{"formula": "W2S3Se", "sg": "Cm", "case": "+1% biaxial strain in the (100) plane", "xc": "PBE+D3(BJ)", "lattice parameter along the a axis [angstrom]": 12.35, "unit-cell edge length b [angstrom]": 3.219, "lattice constant c [angstrom]": 5.570, "density [g/cm3]": 8.228, "average nearest-neighbor distance [angstrom]": 2.433, "shortest S nearest-neighbour distance [angstrom]": 2.409}
{"formula": "thallium gallium sulfide", "case": "atomically thin sheet", "xc": "PBEsol", "lattice parameter along the a axis [angstrom]": 3.732, "average nearest-neighbor distance [angstrom]": 2.464, "thickness t measured between outermost atomic centres [angstrom]": 4.980, "shortest S nearest-neighbour distance [angstrom]": 2.381, "longest S–neighbour distance in the first coordination sphere [angstrom]": 2.547}
{"formula": "TaCu", "sg": "C2/m", "case": "-0.5% uniaxial strain along [100]", "xc": "PBEsol", "lattice parameter along the a axis [angstrom]": 12.42, "unit-cell edge length b [angstrom]": 4.154, "lattice constant c [angstrom]": 6.664, "density [g/cm3]": 13.57, "average nearest-neighbor distance [angstrom]": 2.493, "shortest Ta nearest-neighbour distance [angstrom]": 2.507}
{"formula": "HfZr2TiSi4", "sg": "Pm", "case": "+2% uniaxial strain along [001]", "xc": "PBE", "lattice parameter along the a axis [angstrom]": 6.861, "unit-cell edge length b [angstrom]": 3.748, "lattice constant c [angstrom]": 10.66, "density [g/cm3]": 6.314, "average nearest-neighbor distance [angstrom]": 2.580, "shortest Hf nearest-neighbour distance [angstrom]": 2.693}
{"formula": "Pb2FeNbO6", "sg": "Pmm2", "case": "spins alternating (001) planes", "xc": "PBEsol", "lattice parameter along the a axis [angstrom]": 3.922, "unit-cell edge length b [angstrom]": 8.021, "lattice constant c [angstrom]": 4.038, "density [g/cm3]": 8.615, "average nearest-neighbor distance [angstrom]": 2.038, "experimental value": "PbNb0.5Fe0.5O3 (alloy, rhombohedral perovskite, R3m): density 8.47 g/cm³ (ceramic, 298 K, X-ray density, X-ray diffraction)"}
{"formula": "ZrSn3S8", "case": "atomically thin sheet", "xc": "r²SCAN", "lattice parameter along the a axis [angstrom]": 3.670, "unit-cell edge length b [angstrom]": 12.79, "average nearest-neighbor distance [angstrom]": 2.567, "thickness t measured between outermost atomic centres [angstrom]": 2.978, "shortest Zr nearest-neighbour distance [angstrom]": 2.566, "longest Zr–neighbour distance in the first coordination sphere [angstrom]": 2.618}
{"formula": "SrPbTi2O6", "sg": "Pmm2", "case": "+3.6% uniaxial strain along [010]", "xc": "PBE", "remark": "doubtful", "lattice parameter along the a axis [angstrom]": 3.897, "lattice constant c [angstrom]": 4.174, "density [g/cm3]": 6.244, "shortest Ti nearest-neighbour distance [angstrom]": 1.791, "longest Ti–neighbour distance in the first coordination sphere [angstrom]": 2.046, "average transverse strain [%]": -4.804}
{"formula": "GST124", "sg": "I-4m2", "case": "at 0.5 GPa", "xc": "PBEsol", "lattice parameter along the a axis [angstrom]": 5.998, "lattice constant c [angstrom]": 11.82, "density [g/cm3]": 6.452, "average nearest-neighbor distance [angstrom]": 2.957, "shortest Sb nearest-neighbour distance [angstrom]": 3.000, "longest Sb–neighbour distance in the first coordination sphere [angstrom]": 3.041, "experimental value": "GeSb2Te4 (stable, layered, R-3m) at ambient pressure: density 6.467 g/cm³ (calculated from lattice parameters)"}
{"formula": "Cu2NiSn", "sg": "Pmmn", "xc": "PBEsol", "lattice parameter along the a axis [angstrom]": 4.273, "unit-cell edge length b [angstrom]": 5.232, "lattice constant c [angstrom]": 4.746, "density [g/cm3]": 9.531, "average nearest-neighbor distance [angstrom]": 2.579, "shortest Ni nearest-neighbour distance [angstrom]": 2.608}
{"formula": "cubic LaAlO3", "sg": "Pm-3m", "case": "+3% uniaxial strain along [111]", "xc": "PBEsol", "lattice parameter along the a axis [angstrom]": 3.795, "density [g/cm3]": 6.501, "average nearest-neighbor distance [angstrom]": 2.049, "shortest O nearest-neighbour distance [angstrom]": 1.898, "longest O–neighbour distance in the first coordination sphere [angstrom]": 1.898, "average transverse strain [%]": -0.552, "experimental value": "unstrained LaAlO3 (cubic, Pm-3m): a = 3.807 Å; unstrained LaAlO3 (pseudocubic perovskite, R-3c): density 6.51 g/cm³ (single crystal, 298 K)"}
{"formula": "chalcopyrite CdSnSb2", "case": "+0.75% biaxial strain in the (001) plane", "xc": "r²SCAN", "lattice parameter along the a axis [angstrom]": 6.619, "lattice constant c [angstrom]": 12.86, "density [g/cm3]": 5.594, "average nearest-neighbor distance [angstrom]": 2.838, "shortest Cd nearest-neighbour distance [angstrom]": 2.836, "longest Cd–neighbour distance in the first coordination sphere [angstrom]": 2.836}
{"formula": "titania-II", "sg": "Pbcn", "case": "-2.4% biaxial strain in the (010) plane", "xc": "PBEsol", "lattice parameter along the a axis [angstrom]": 4.432, "unit-cell edge length b [angstrom]": 5.642, "lattice constant c [angstrom]": 4.769, "density [g/cm3]": 4.449, "average nearest-neighbor distance [angstrom]": 1.856, "shortest Ti nearest-neighbour distance [angstrom]": 1.856, "experimental value": "TiO2 (Pbcn): a = 4.531, b = 5.501, c = 4.906 Å (powder, on the paper's own axes); unstrained TiO2 (α-PbO2 type, Pbcn): density 4350 kg/m³, or 4.35 g/cm³ (theoretical density from unit cell)"}
{"formula": "Fe3Co7", "sg": "Amm2", "case": "+1% biaxial strain in the (001) plane", "xc": "PBEsol", "lattice parameter along the a axis [angstrom]": 4.084, "unit-cell edge length b [angstrom]": 2.475, "lattice constant c [angstrom]": 21.12, "density [g/cm3]": 9.021, "average nearest-neighbor distance [angstrom]": 2.438, "shortest Fe nearest-neighbour distance [angstrom]": 2.448}
{"formula": "stannite CZGSe", "case": "at 4 GPa", "xc": "r²SCAN", "lattice parameter along the a axis [angstrom]": 5.483, "lattice constant c [angstrom]": 11.01, "density [g/cm3]": 5.832, "average nearest-neighbor distance [angstrom]": 2.364, "experimental value": "Cu2ZnGeSe4 (stannite, I-42m) at ambient pressure: a = 5.62, c = 11.06 Å; Cu2ZnGeSe4 (tetragonal stannite, I-42m) at ambient pressure: density 5.5 g/cm³ (observed)"}
{"formula": "NaBiH6", "sg": "R-3", "xc": "PBE", "remark": "doubtful", "lattice parameter along the a axis [angstrom]": 5.081}
{"formula": "RbCrW2O8", "sg": "P-3m1", "xc": "PBE+U", "lattice parameter along the a axis [angstrom]": 5.802, "lattice constant c [angstrom]": 7.760}